Calculated properties

orthorhombic ordered In0.5Ga0.5P0.5Sb0.5 (Pmm2), (100) plane strained biaxially by +2% by DFT (PBEsol) -> volume 27.6 Å³ per atom
cubic perovskite magnesium metatitanate by DFT (PBEsol) -> volume 11.0 Å³ per atom [experiment: MgTiO3 (R-3): volume 10.25 Å³/atom (diffraction)]